Computed values

When trirutile magnesium tantalate is calculated with DFT (PBEsol), the lattice parameter a is 4.728 angstrom and the unit cell dimension c is 9.181 angstrom. Experimentally, it has a = 4.719, c = 9.2 Å (tri-rutile, powder, diffraction).

When V_P (q = 0) in gallium phosphide (GaP) (space group #166) (28-atom cell, Ga-rich) is calculated with DFT-LDA, the defect formation energy is 2.06 eV.

We ran DFT (r2SCAN) on a neutral N interstitial in Ge5SiN8 (space group I-4) (28-atom cell) and found that its M_tot per cell is 1 μ_B and its highest spin moment of any atom is 0.230 μ_B.

When Cl_O (6-fold site) in Na₆MgO₄ (space group #186) (1 in 16) is calculated with DFT (PBE) (remark: doubtful), the M_tot per cell is 0.312 μ_B and the highest spin moment of any atom is 0.003 μ_B.

We ran PW91 on Sb_Nb in Ba₂ZrNbO₆ (space group #225) (1 in 4) and found that its density of states within about 0.4 eV of the Fermi energy is 0.137 states/eV per atom.

When the (110) LiRuGa₂ surface (space group #225) (6.4 Å film) is calculated with optB88-vdW, the WF is 4.54 eV.

We ran DFT (PBEsol) on the (010) B27-titanium monoboride surface (7.6 Å film) and found that its density of states within about 0.2 eV of the Fermi energy is 0.625 states/eV per atom.

When wolframite-type MnMoO4 (space group P2/c) is calculated with DFT (PBEsol), the lattice parameter a is 4.649 angstrom, the b lattice parameter is 5.630 angstrom and the unit cell dimension c is 4.926 angstrom.

When Sn₃PbSe₄ (space group #221) is calculated with PBE0 (remark: doubtful: it includes the strain energy of another functional's geometry), the alloy formation enthalpy from the Fm3̄m parent compounds PbSe and SnSe is 2.053 meV per atom.

When a film, in (112̄0) orientation, of NiCu (about 7 Å thick ({110} on the underlying cubic axes), with Ag for the outermost Cu) is calculated with DFT-LDA, the total magnetic moment per atom is 0.18 Bohr magnetons per atom.

When a neutral W-on-Ti antisite (site 1 of 3) in Ti3WAl8 (space group Amm2) (36-atom cell, from the pure elements) is calculated with DFT (r2SCAN), the defect formation energy is 1.45 eV.

When As_Se (site 1 of 2) in MoSSe (space group #187) (1 in 12) is calculated with PBE+D3(BJ), the calculated widest gap in the density of states around E_F is 0.262 eV and the calculated ε(lowest unoccupied) − ε(highest occupied) is 0.000 eV. In the lab, MoSSe (P3m1) shows a band gap of 1.96 eV (film, 1 layer, 13 K, scanning tunnelling spectroscopy).

When a film, in (0001) orientation, of Pt₂Rh (about 14 Å thick ({111} on the underlying cubic axes)) is calculated with DFT (PBE), the lattice parameter a is 2.778 angstrom, the mean nearest-neighbor separation is 2.740 angstrom and the out-of-plane distance between the outermost atoms is 11.24 angstrom.

When YAg₂Au₂In (space group #44) is calculated with DFT (PBEsol) (remark: doubtful: it includes the strain energy of another functional's geometry), the formation energy from the elements is -0.39 eV atom⁻¹.

When Pb2SeTe (space group R-3m) is calculated with HSE06@PBE, the calculated band gap E_g is 0.94 eV. As measured, PbSe0.5Te0.5 (alloy, Fm-3m) has a band gap of 0.3 eV (300 K, optical gap).

When Cᵢ (q = 0) in Ge₂SiC (space group #156) (36-atom cell, from the pure elements) is calculated with PET-OMat-S (machine-learned potential), the defect formation energy is 2.29 eV.

We ran DFT (r2SCAN) on the (010) surface of SbPO4 (space group P21/m) (7.3 Å film) and found that its calculated lowest direct bandgap is 4.759 eV.

We ran DFT (PBE) on V_In (q = 0) (next to 3 P and 1 Sb) in In₃P₂Sb (space group #156) (under +2% of biaxial strain in the (0001) plane ({111} on the underlying cubic axes), 24-atom cell, from the pure elements) (remark: doubtful: it includes the strain energy of another functional's geometry) and found that its defect formation energy is 2.02 eV.

When a sheet of GeSSe (space group P2/m) (1 layer) is calculated with PBE+D3(BJ), the density of states within about 0.2 eV of the Fermi energy is 0.145 states/eV per atom.

When the (110) ordered W₀.₅Mo₀.₅Si₂ surface (space group #123) (9.0 Å film) is calculated with optB88-vdW (remark: doubtful: it includes the strain energy of another functional's geometry), the surface energy is 2.31 J m⁻².

We ran DFT (PBEsol) on the (001) pyrite-type silicon diphosphide surface (space group #205) (5.7 Å film) and found that its mean nearest-neighbor separation is 2.230 angstrom, its height difference between the highest and lowest nuclei in the film is 4.441 angstrom and its closest atom–atom distance is 2.197 angstrom.

We ran PBE0@PBE on a 2D slab of ordered BiBr₁.₅I₁.₅ (space group #8) (1 layer) and found that its calculated lowest direct bandgap is 4.308 eV.

When ordered Hg₀.₂₅Zn₀.₇₅Te₀.₇₅Se₀.₂₅ (space group #8) is calculated with Stillinger-Weber (force field), the bulk modulus B is 56 GPa.

When Mn_Mo in W₂MoSi₆ (space group #21) (1 in 4) is calculated with DFT (PBEsol), the calculated ε(lowest unoccupied) − ε(highest occupied) is 0.000 eV.

When Mg_Tl in tetragonal thallium indium diselenide (space group #140) (25% Mg) is calculated with DFT (PBE), the M_tot per cell is 0.945 μ_B and the highest spin moment of any atom is 0.059 μ_B.

When the (110) LaNiSi surface (space group #109) (5.8 Å film) is calculated with DFT (r2SCAN), the density of states within about 0.2 eV of the Fermi energy is 0.751 states/eV per atom.

We ran PET-OMat-S (machine-learned potential) on Mg6SiSnGe (space group Imm2) and found that its V/N is 23.2 Å3/atom.

When orthorhombic barium iodide is calculated with SevenNet-0+D3(BJ) (machine-learned potential), the V/N is 41.4 Å3/atom. When it is measured, the volume is 42.18 Å³/atom (diffraction).

We ran DFT (r2SCAN) on V_P (q = 0) (site 4 of 4) in Cu₄SnP₁₀ (space group #160) (30-atom cell, from the pure elements) and found that its defect formation energy is 2.22 eV.

When Ag2MgGeS4 (space group Ama2) is calculated with PET-MAD-S 1.6+D3(BJ) (machine-learned potential), the V/N is 22.0 Å3/atom.

When a 2D slab of LiSbSe₂ (under +1% of biaxial strain in its plane) is calculated with TPSS, the ionization energy is 4.64 eV.

When the (110) ordered Ba₀.₁Sr₀.₁Ca₀.₈ surface (space group #83) (12.4 Å film) is calculated with DFT (r2SCAN) (remark: doubtful: it includes the strain energy of another functional's geometry), the surface energy is 0.57 J m⁻².